DFT-LDA run on YNiO2 [P4/mmm], on the lattice of LaNiO2 finished: density of states within about 0.2 eV of the Fermi level = 0.334 states/eV per atom, mean Fermi velocity = 4.743 10⁵ m/s
GGA-PBEsol run on Bi2Mg4N [I4/mmm, No. 139] finished: density of states within about 0.2 eV of the Fermi level = 0.365 states/eV per atom, shear modulus (Hill average) = 17.30 GPa, Young's modulus (Hill average) = 47.33 GPa, elastic constant C11 = 85.62 GPa, elastic constant C12 = 56.63 GPa, elastic constant C13 = 38.31 GPa
revTPSS run on S2Se2VZr [P-3m1, No. 164], at 3 GPa (remark: doubtful: the average over energy may be far from the value at the Fermi level itself, and can even change the other way) finished: density of states within about 0.2 eV of the Fermi level = 0.330 states/eV per atom, spin polarisation near the Fermi level = 50.81 %
HSE12s run on MoOs3 [Pmmn, No. 59], (100) biaxial strain, ε = +1.5% finished: density of states within about 0.2 eV of the Fermi level = 0.642 states/eV per atom, energy relative to the unstrained cell = 15.90 meV/atom, mean in-plane stress, positive in tension = 11.62 GPa
HSE run on Pt6GaGe [I-42m] finished: density of states within about 0.2 eV of the Fermi level = 0.411 states/eV per atom
r²SCAN+rVV10 run on ReTe4W [Cmm2, No. 35] finished: density of states within about 0.2 eV of the Fermi level = 0.336 states/eV per atom
r²SCAN run on Fe2Co2Si [R-3m] finished: density of states within about 0.2 eV of the Fermi level = 0.466 states/eV per atom, spin polarisation near the Fermi level = -27.26 %, shear modulus (Hill average) = 107.2 GPa, Young's modulus (Hill average) = 273.5 GPa, elastic constant C11 = 388.6 GPa, elastic constant C12 = 132.1 GPa
r²SCAN run on AgScInAl [Pmmm], -0.75% uniaxial strain along [010] finished: density of states within about 0.2 eV of the Fermi level = 0.488 states/eV per atom, mean Fermi velocity = 6.579 10⁵ m/s, energy relative to the unstrained cell = 0.423 meV/atom, uniaxial stress, positive in tension = -0.797 GPa
GGA-PBEsol run on Ge2Hg2STe3 [P4/mmm, No. 123], at the lattice parameters of Ge2Sn2STe3 finished: density of states within about 0.2 eV of the Fermi level = 0.297 states/eV per atom
HSE run on AuNi2Zn [P4/mmm, No. 123], at 7.5 GPa (remark: doubtful: the cell isn't fully relaxed) finished: density of states within about 0.2 eV of the Fermi level = 0.265 states/eV per atom, spin polarisation near the Fermi level = -39.83 %, largest spin moment on one atom = 0.492 μB
HISS run on Mn3Sn [P63/mmc], +2.4% shear strain between [0001] and [1-100] finished: density of states within about 0.2 eV of the Fermi level = 0.393 states/eV per atom, spin polarisation near the Fermi level = -37.16 %, largest spin moment on one atom = 3.778 μB; vs experiment: unstrained Mn3Sn (P63/mmc): ordered moment 3 μB (for Mn, by neutron diffraction)
r²SCAN+SOC run on ordered Mg0.5Zn0.5Pt3 [Fm-3m, No. 225], -2.4% equibiaxial strain in (111), other strain components zero finished: density of states within about 0.2 eV of the Fermi level = 0.809 states/eV per atom, energy relative to the unstrained cell = 30.25 meV/atom, mean in-plane stress, positive in tension = -14.60 GPa
GGA-PBEsol run on Al3NiRu2 [P4/mmm, No. 123], at the lattice parameters of Fe2NiAl3 finished: density of states within about 0.2 eV of the Fermi level = 0.510 states/eV per atom
MS2 run on GaPt6Sn [Fm-3m, No. 225], at 3 GPa finished: density of states within about 0.2 eV of the Fermi level = 0.481 states/eV per atom
HSE run on Al2CoFeIr2Zr2 [P-4m2, No. 115] finished: density of states within about 0.2 eV of the Fermi level = 0.109 states/eV per atom, spin polarisation near the Fermi level = 100 %, largest spin moment on one atom = 1.608 μB
BEEF-vdW run on Mg7Zn [P-6m2], -1% uniaxial strain along [1-100] (remark: doubtful) finished: density of states within about 0.2 eV of the Fermi level = 0.348 states/eV per atom
GGA-PBEsol run on L10 IrTi, ε_[001] = -0.8%, uniaxial finished: density of states within about 0.2 eV of the Fermi level = 0.975 states/eV per atom, mean Fermi velocity = 4.285 10⁵ m/s, uniaxial stress, positive in tension = -2.007 GPa
HSE run on Mo4Ti3 [I4/mmm, No. 139], at 5 GPa finished: density of states within about 0.2 eV of the Fermi level = 0.740 states/eV per atom
BLYP run on CaCoP2Rh [I-4m2, No. 119], +1.5% equibiaxial strain in (100), other strain components zero (remark: doubtful: the average over energy may be far from the value at the Fermi level itself, and can even change the other way) finished: density of states within about 0.2 eV of the Fermi level = 0.623 states/eV per atom
r²SCAN run on Al7Ti3 [C2/m, No. 12] finished: density of states within about 0.2 eV of the Fermi level = 0.443 states/eV per atom
LAK run on Be2Cd3Se3Te2 [R3m, No. 160], at 4 GPa finished: density of states within about 0.2 eV of the Fermi level = 0.181 states/eV per atom
r²SCAN run on CoPd2 [Immm, No. 71] finished: density of states within about 0.2 eV of the Fermi level = 0.613 states/eV per atom, mean Fermi velocity = 4.923 10⁵ m/s, spin polarisation near the Fermi level = -59.82 %, largest spin moment on one atom = 2.244 μB
HISS run on YC [Cmcm], on the lattice of YB finished: density of states within about 0.2 eV of the Fermi level = 0.412 states/eV per atom, mean Fermi velocity = 4.985 10⁵ m/s
GGA-PBEsol run on V3Al [Pm-3n], +0.5% biaxial strain in the (001) plane finished: density of states within about 0.2 eV of the Fermi level = 1.734 states/eV per atom, mean in-plane stress, positive in tension = -1.544 GPa
HSE run on CuMoRu4 [I422, No. 97], at the lattice parameters of MoCo4Cu finished: density of states within about 0.2 eV of the Fermi level = 0.735 states/eV per atom
GGA-PBEsol run on Ta7V [R-3m, No. 166] finished: density of states within about 0.2 eV of the Fermi level = 1.376 states/eV per atom
GGA-PBEsol run on L12 Co3V, +2.4% equibiaxial strain in (001), other strain components zero finished: density of states within about 0.2 eV of the Fermi level = 0.905 states/eV per atom, mean Fermi velocity = 2.635 10⁵ m/s, energy relative to the unstrained cell = 22.41 meV/atom, mean in-plane stress, positive in tension = 13.52 GPa
GGA-PBEsol run on PSc5Te4 [Immm, No. 71] finished: density of states within about 0.2 eV of the Fermi level = 0.695 states/eV per atom, shear modulus (Hill average) = 36.30 GPa, Young's modulus (Hill average) = 93.63 GPa, Poisson's ratio (Hill average) = 0.290, longitudinal speed of sound in a polycrystal = 4.721 km/s, transverse speed of sound in a polycrystal = 2.569 km/s
r²SCAN run on SnGeSi2N4 [I-4] finished: density of states within about 0.2 eV of the Fermi level = 0.139 states/eV per atom
HSE12s run on RuPt3Al4 [P4/mmm] finished: density of states within about 0.2 eV of the Fermi level = 0.199 states/eV per atom, shear modulus (Hill average) = 89.50 GPa, Young's modulus (Hill average) = 235.8 GPa, elastic constant C11 = 334.0 GPa, elastic constant C12 = 143.8 GPa, elastic constant C13 = 177.5 GPa
r²SCAN+D3(BJ) run on 1T-niobium disulphide [P-3m1, No. 164], at 2 GPa finished: density of states within about 0.2 eV of the Fermi level = 0.580 states/eV per atom, mean Fermi velocity = 4.643 10⁵ m/s
r²SCAN run on CrFeMn2 [Fm-3m, No. 225] (remark: doubtful) finished: density of states within about 0.2 eV of the Fermi level = 0.629 states/eV per atom, mean Fermi velocity = 1.612 10⁵ m/s, spin polarisation near the Fermi level = 88.07 %, largest spin moment on one atom = 3.293 μB